Calculated properties

W4N3 (I4/mmm) by GGA-PBEsol → volume 10.9 Å³/atom
GaAl2PAs2 (P3m1), P = 1 GPa by GW (G0W0@PBE) → calculated band gap 1.72 eV
ordered In0.75Al0.25Sb (Pmm2) by GGA-PBE → density 5.117 g/cm³, mean distance to the nearest neighbour 2.787 Å, lattice constant a 4.618 Å, lattice constant b 9.250 Å, lattice constant c 6.521 Å, mean distance from the Sb site to its 4 nearest neighbours 2.830 Å
chalcopyrite zinc tin diarsenide by HSEsol → calculated band gap 0.62 eV; vs experimental value: band gap 0.7 eV
Rb2ScTa2O8 (P4/mmm) by GGA-PBE → density 5.380 g/cm³, mean distance to the nearest neighbour 2.267 Å, lattice constant a 3.839 Å, lattice constant c 14.78 Å, mean distance from the Rb site to its 8 nearest neighbours 3.206 Å
cubic aluminium nitride (F-43m), -1% isotropic strain within the (111) plane by PBE+D3(BJ)-ATM (remark: without LO-TO splitting) → top optical phonon 671 cm-1; vs experimental value: AlN (F-43m): highest zone-centre phonon 646 cm⁻¹ (film, infrared spectroscopic ellipsometry)
Al3Pt (Pm-3m) by MACE-MPA-0 (machine-learned potential) → longitudinal speed of sound in a polycrystal 4.735 km/s, transverse speed of sound in a polycrystal 1.824 km/s, elastic Debye temperature 251.0 K
ordered In0.5Ga0.5N (P-4m2) by PBE+D3(BJ) → lowest optical phonon at the zone centre (negative if imaginary) 143.4 cm⁻¹
cubic KSF (Fm-3m) by MS2 → volume 14.6 Å³/atom; vs experimental value: volume 14.99 Å³/atom (diffraction)
Ag3Al5 (Amm2), +0.75% uniaxial strain along [001] by GGA-PBEsol → volume 16.3 Å³/atom
Co3LaB (Pm-3m) by GGA-PBEsol → net moment 0.09 μB/atom
TiSi5C5Sn (P3m1) by rev-vdW-DF2 → volume 12.4 Å³/atom
niobium gallium carbide MAX phase by GGA-PBEsol → density of states within about 0.2 eV of the Fermi level 0.424 states/eV per atom, shear modulus (Hill average) 117.5 GPa, Young's modulus (Hill average) 293.1 GPa, elastic constant C11 336.5 GPa, elastic constant C12 98.35 GPa, elastic constant C13 143.8 GPa
K5CuSe3 (P-62m) by PET-OMat-S (machine-learned potential) → volume 36.4 Å³/atom
NaMoO3 (Pm-3m) by GGA-PBEsol (remark: doubtful) → density of states within about 0.2 eV of the Fermi level 0.201 states/eV per atom
Ga4AlAs4Sb (Imm2), -2.4% [001] uniaxial strain by GGA-PBE → energy relative to the unstrained cell 3.014 meV/atom, uniaxial stress, positive in tension -1.566 GPa
IrPdNiSi6 (Imm2) by r²SCAN → energy of formation -0.37 eV/atom
Ag2Hg (P6/mmm) by PBE+D3(BJ) → volume 18.8 Å³/atom
K3NaW2O6 (P-3) by optB88-vdW → hole mass (harmonic mean over directions) 2.959 m_e
Mn3Co3Al2N2 (Pmmm) by GGA-PBEsol → energy of formation -0.41 eV/atom
ordered MnSi0.25Ge0.75 (R3), +3% isotropic strain within the (11-20) plane by PET-OMat-S (machine-learned potential) → volume 13.7 Å³/atom
TiNbRu2 (P4/mmm), -1.5% uniaxial strain along [110] by GGA-PBEsol → lattice constant a 3.040 Å, lattice constant c 6.350 Å, density 9.704 g/cm³, mean distance to the nearest neighbour 2.629 Å, shortest distance from Nb to its first shell of neighbours 2.712 Å, longest distance from Nb to its first shell of neighbours 3.175 Å
Ba3CaMn4O12 (R32) by r²SCAN → net moment 0.61 μB/atom
Pb2ZrTiO6 (Amm2) by SevenNet-l3i5 (machine-learned potential) → energy of formation -2.37 eV/atom
TlGaSeTe (P6_3mc) by PBE+D3 (remark: doubtful: it includes the strain energy of another functional's geometry) → energy of formation -0.24 eV/atom
fcc Ir (Fm-3m), at 15 GPa by PET-OMAD-S (machine-learned potential) → volume 13.5 Å³/atom; vs experimental value: Ir (Fm-3m) at ambient pressure: volume 14.15 Å³/atom (diffraction)
MgZnTe2 (P-4m2) by B3LYP → calculated smallest direct gap 2.862 eV
W2MoNbSe8 (P3m1), P = 4 GPa by r²SCAN+rVV10 → density of states within about 0.4 eV of the Fermi level 0.204 states/eV per atom
YAlN2 (P3m1) by PET-OMat-S (machine-learned potential) → elastic constant C44 33.62 GPa
diindium trisulfide (R-3c) by PET-OMat-S (machine-learned potential) → lowest optical phonon at the zone centre (negative if imaginary) 55.69 cm⁻¹
NbSi3C2Ge2 (Amm2), P = 2.5 GPa by GGA-PBE → density of states within about 0.2 eV of the Fermi level 0.320 states/eV per atom
gallium monoselenide, nanosheet, both in-plane lattice constants changed by +0.75% by SCAN → energy relative to the unstrained cell 1.205 meV/atom, mean in-plane stress, positive in tension 0.860 N/m